First-principles data

Compound, Space group, System, measured, Method, Cell volume per atom [Å³/atom]
Cs2Sn2Cl3Br3, Pmm2, biaxially strained by +1.2% in the (001) plane, -, PET-OMAD-S (machine-learned potential), 36.3
MgSnO2, P2_1/m, uniaxial [010] strain of -0.5%, -, LAK, 16.8
TaNi3, Pmmn, uniaxial [001] strain of +1.5%, unstrained TaNi3 (Pmmn): volume = 12.22 Å³/atom (diffraction), PBE, 12.4
Te, C2/m, -, Te (P3221): volume = 33.77 Å³/atom (diffraction), PBEsol, 31.2
Ca2TiSnO6, P4/mmm, -, -, PBEsol, 12.2
wurtzite SiGe, P63mc, -, -, rSCAN, 21.4
Zr3Sn3N8, P-6, -, -, PBE, 17.4
cubic SrTiO3, -, uniaxial [001] strain of +1%, unstrained SrTiO3 (Pm-3m): volume = 11.85 Å³/atom (diffraction), PET-OMat-S (machine-learned potential), 12.3
PbHgS2, R-3m, at p = 4 GPa, -, r2SCAN, 22.4
YZnTlC2, P-4m2, -, -, PBE, 19.2
Na2TaNbO6, R3, -1% biaxial strain in the (0001) plane, -, MACE-MPA-0 (machine-learned potential), 12.2
cubic perovskite CsCaF3, Pm-3m, -, -, SevenNet-0 (machine-learned potential), 19.2
GeSSe, P1, -, -, PET-OMat-S+D3(BJ) (machine-learned potential), 24.5
B1 TiC, -, at p = 12 GPa, TiC (Fm-3m) at ambient pressure: volume = 10.13 Å³/atom (diffraction), rSCAN, 9.7
LiAlO2, P6_3/mmc, -, "LiAlO2 (P41212): volume = 10.43 Å³/atom (345 K, diffraction)", r2SCAN, 9.8
BeHgZn2Te4, I-42m, -, -, PET-OMat-S+D3(BJ) (machine-learned potential), 28.0